Calculated properties

We ran r2SCAN on Ca4LaSbTe4 (space group I4/m) and found that its formation energy is -1.8 eV/atom. We ran HSE06 on AgPbO2Cl (space group Cmcm) and found that its volume is 19 Å³/atom. We ran PBE on Cr3Si-type V3Ge and found that its shear modulus is 48.1 GPa and its Young's modulus is 133 GPa. When BaAlBO4 (space group P2_1/c) is calculated with r2SCAN, the formation energy is -3.1 eV/atom. We ran PBEsol on Fe2VAl (space group Fm-3m) and found that its magnetic moment is 0.0 μB/atom. When WMn2Fe2B5 (space group I4_1/a) is calculated with r2SCAN, the computed band gap is 0.0 eV. We ran r2SCAN+D4 on AuSeF7 (space group P1) and found that its density is 4.90 g/cm³ and its energy above competing phases is 50 meV/atom. We ran PBEsol on KO3 (space group I4/mcm) and found that its volume is 16 Å³/atom. Experimentally, it has a volume of 16.64 Å³/atom (253 K, diffraction). We ran r2SCAN on LaAuSn (space group P-6m2) and found that its magnetic moment is 0.0 μB/atom. When LiBO2 (space group Pna2_1) is calculated with r2SCAN, the density is 2.88 g/cm³, the energy above competing phases is -27 meV/atom and the cohesive energy is 5.93 eV/atom. As measured, LiBO2 (phase not stated) has a density of 2.18 g/cm³ (298 K, monoclinic). We ran r2SCAN+rVV10 on CsHg2 (space group Imma) and found that its bulk modulus is 16 GPa. When Na2WO4 (space group Fd-3m) is calculated with r2SCANh, the formation energy is -2.3 eV/atom. As measured, it has a formation enthalpy of -1542 kJ/mol, or -2.283 eV/atom (298 K, Kubaschewski's thermochemical tables).